First-principles data

ordered W₀.₂₅Mo₀.₇₅S₂ [P-6m2] was studied in GFN1-xTB (tight binding) (remark: doubtful: it relaxed to a cell whose proportions differ from the given one's by over 8%), where its volume equals 17.6 Å³ per atom.

ordered In₀.₂Al₀.₈P₀.₄As₀.₆ [R3m] (+2% uniaxial strain along [0001]) was studied in PBEsol, where its volume equals 23.1 Å³ per atom.

Within PET-OMAD-S (machine-learned potential), Ta₂MoRu₃Si₃ [Amm2] is found to have a volume of 14.2 Å³ per atom.

Within GFN1-xTB (tight binding), SnGe [R-3m] (+3% biaxial strain in the (0001) plane) is found to have a volume of 29.6 Å³ per atom.

Within PET-OMat-S (machine-learned potential), ScAlN2 [R-3m] (R-3m order with 12% unlike pairs) is found to have a volume of 10.0 Å³ per atom.

Measurements on unstrained W (Im-3m) find a volume of 15.85 Å³/atom (298 K, diffraction). W [Im-3m] (-1% biaxial strain in the (110) plane) was studied in PBEsol, where its volume equals 15.5 Å³ per atom.

Within PBEsol, TiSiC₂ [P6₃mc] (-2% biaxial strain in the (0001) plane) is found to have a volume of 11.3 Å³ per atom.

Within MACE-MPA-0 (machine-learned potential), Ba₂SnTiO₆ [Fm-3m] is found to have a volume of 13.8 Å³ per atom.

ordered Ga₁.₅Al₀.₅NSb [Pmm2] was studied in PBEsol, where its volume equals 18.5 Å³ per atom.

ordered In₀.₅Ga₀.₂₅Al₀.₂₅Sb [Fmm2] (-1.5% biaxial strain in the (001) plane) was studied in MACE-MPA-0+D3(BJ) (machine-learned potential), where its volume equals 31.2 Å³ per atom.

Measurements on unstrained SiC (R3m) find a volume of 10.36 Å³/atom (diffraction). SiC [I-4m2] (-2% biaxial strain in the (001) plane) was studied in GFN1-xTB (tight binding), where its volume equals 11.3 Å³ per atom.

Within PBE, Co₂Cu [I4/mcm] (at 6 GPa) is found to have a volume of 11.5 Å³ per atom.